Simulation summary

compound  space group  system  theory  remark  result  experiment
GaInPAs  Pmm2  -  WC  -  computed minimum direct energy gap 0.183 eV  -
Hg4Zn4SeSTe6  P1, #1  -  optPBE-vdW  -  computed band-gap energy 0.0 eV  -
ZrSi2  Cmcm  +2% biaxial strain in the (010) plane  LAK  -  average DOS within approximately ±0.2 eV of the Fermi level 0.224 states/eV per atom  -
Pt8SeS7  P1, #1  under uniaxial strain of +0.8% in the [010] direction  r²SCAN  -  computed band-gap energy 0.4 eV  -
Sn2HfO4  P42/mbc  -  r²SCAN  -  C13 33.19 GPa; C33 182.0 GPa; C44 26.33 GPa; Poisson's ratio (Hill) 0.356  -
ZrNb3O6  R-3, #148  -  EV93  -  hole effective mass (harmonic mean over directions) 2.787 m_0  -
Zr3NbN  Pm-3m, #221  -  r²SCAN  -  average DOS within approximately ±0.2 eV of the Fermi level 0.571 states/eV per atom; GH 82.04 GPa; Hill-averaged Young's modulus 209.4 GPa; C11 241.3 GPa; C12 113.5 GPa; C44 96.95 GPa  -
CsRbOsO4  I-4, #82  I-4 atomic arrangement with 78% mixed pairs  HSE  -  energy measured from that of the I-4 ordering with an unlike-pair fraction of 100% -0.781 meV atom⁻¹  -
Zr3Au5  P4/mmm, #123  -  PET-OMat-S (machine-learned potential)  -  bulk modulus K 136 GPa  -
Sr3Mg2Sb4  C2/m, #12  -  r²SCAN  -  average volume per atom 32 A^3/atom  -
BaGdO6I  P312, #149  -  HSE  -  highest spin moment of any atom 6.839 μ_B  -
Cd3Hg2ZnTe6  P3m1, #156  +2.4% (0001) biaxial strain  HSE  -  average volume per atom 35 A^3/atom  -
ScCuS2  R-3m, #166  -  DFT-LDA  -  formation energy -1.3 eV/atom  -
Pb2HgO2Cl2  C2/m, #12  +1.2% (010) biaxial strain  DFT-LDA  -  strain energy 0.951 meV atom⁻¹; ⟨σ∥⟩ (tension positive) 0.610 GPa  -
Cr4CoNiB4  Pmmm, #47  (100) biaxial strain, ε∥ = +2%, ε⊥ = 0  r²SCAN  -  mean nearest-neighbor separation 1.983 Å; d_min(Co–first shell) 2.013 Å; first-shell Co bond distance (max.) 2.013 Å  -
Li7Pt2  P-31m  -  DFT-LDA  -  average DOS within approximately ±0.2 eV of the Fermi level 0.476 states/eV per atom  -
C10H16N2S2  P-1, #2  at 1 GPa  rVV10  doubtful  me* 2.43 m_0  -
V3Co2Pt  P4/mmm  -  MS-PBEl  -  average volume per atom 12 A^3/atom  -
WCo2Cu  I4/mmm  at 5 GPa  vdW-DF2  -  average DOS within approximately ±0.4 eV of the Fermi level 0.621 states/eV per atom  -
8H-ZnS  P63mc  started as P63mc  HSE  -  average volume per atom 20 A^3/atom  volume = 19.71 Å³/atom (8-layer polytype, diffraction)
L12 PdCu3  -  -  vdW-DF2  -  average DOS within approximately ±0.2 eV of the Fermi level 0.370 states/eV per atom; average band velocity magnitude at EF 7.274 10⁵ m/s  -
RbTaI6  R-3m, #166  -  r²SCAN  doubtful: it relaxed to a cell whose proportions differ from the given one's by over 8%  formation energy -1.0 eV/atom  -
NbMoRuCo  F-43m  +2.4% uniaxial strain along [111]  GGA-PBEsol  -  average volume per atom 14 A^3/atom  -
MgSnPBi  I212121, #24  -  PET-OMat-S (machine-learned potential)  -  lowest Γ-point phonon frequency excluding acoustic modes (imaginary reported as negative) 54.36 1/cm  -
Pb5SiC4  R3m, #160  -  rev-vdW-DF2  -  formation energy 0.8 eV/atom  -
C8H10ClNO  P-1, #2  -  rVV10  -  bulk modulus K 18 GPa  -
LaVMnP2  I-4m2, #119  -  PET-OMat-S (machine-learned potential)  -  lowest Γ-point phonon frequency excluding acoustic modes (imaginary reported as negative) 107.0 1/cm  -
MoSbF6  R-3, #148  -  HSE06+BSE  -  exciton binding energy (lowest direct state) 3.346 eV; energy of the first bright exciton 2.968 eV  -
SnPt3S8  C2/m, #12  -  r2SCAN+rVV10  -  me* 0.43 m_0  -
Nb2Co3NiSi4  P-4m2, #115  -  PET-OMat-S (machine-learned potential)  -  GH 91.12 GPa; Hill-averaged Young's modulus 236.5 GPa; C11 295.9 GPa; C12 139.8 GPa; C13 142.3 GPa; C33 313.7 GPa  -
CuMnO2  P-1, #2  under uniaxial strain of -1% in the [100] direction  PBEsol+U  -  highest spin moment of any atom 3.795 μ_B  unstrained CuMnO2 (triclinic low-temperature crednerite (C-1 setting), P-1): ordered moment = 3.03 μB (for Mn, 4 K, neutron powder diffraction)
Zr6RuSi2  P-62m  -  GGA-PBEsol  -  average DOS within approximately ±0.2 eV of the Fermi level 1.054 states/eV per atom; GH 50.83 GPa; Hill-averaged Young's modulus 135.3 GPa; C11 208.9 GPa; C12 78.59 GPa; C13 119.0 GPa  -